Compound, Symmetry, Case, Theory, Result, lab value
Ti2CN4, P-3m1, -, LDA, elastic constant C13 145.9 GPa; elastic constant C33 408.4 GPa; elastic constant C44 8.10 GPa; Poisson's ratio (Hill average) 0.441; longitudinal speed of sound in a polycrystal 7.757 km/s; transverse speed of sound in a polycrystal 2.530 km/s, -
Mg4SnSb, P4/mmm, -, HSE06, lowest optical phonon at the zone centre (negative if imaginary) 74.78 cm⁻¹, -
Ge7C, Cm, -, vdW-DF3-opt1, energy of formation 0.27 eV per atom, -
ordered Ge0.3Si0.7, Imm2, -, sX-LDA, computed smallest direct gap 0.648 eV, -
ordered In0.5Ga0.5P0.5Sb0.5, Cm, -, r2SCAN, energy of formation -0.29 eV per atom, -
tantalum digermanide (TaGe2), P6222, [0001]–[1-100] shear strain: +2.25%, r2SCAN, density of states within about 0.2 eV of the Fermi level 0.347 states/eV per atom; energy relative to the unstrained cell 2.791 meV/atom; shear stress 2.487 GPa, -
Cs2ThBr5I, I4mm, [100] axis strained uniaxially by -1.6%, PET-MAD-S 1.6 (machine-learned potential), volume 41.0 Å³ per atom, -
TaN, P-62m, -1.6% biaxial strain in the (0001) plane, PBEsol, volume 10.9 Å³ per atom, unstrained TaN (P-62m): volume 11.34 Å³/atom (diffraction)
Na3SbS2Se2, Fmm2, -, PET-OMAD-S+D3(BJ) (machine-learned potential), volume 22.3 Å³ per atom, -
K2N2F, C2/m, -, LDA, density of states within about 0.4 eV of the Fermi level 0.339 states/eV per atom, -
BaMn2Bi2O, P4/mmm, -, AM05, net moment 0.00 μB per atom, -
ordered CdS0.25Se0.75, R3m, "biaxially strained by +2% in the (0001) plane, cell otherwise fixed", PET-OMat-S (machine-learned potential), lowest optical phonon at the zone centre (negative if imaginary) 29.82 cm⁻¹, -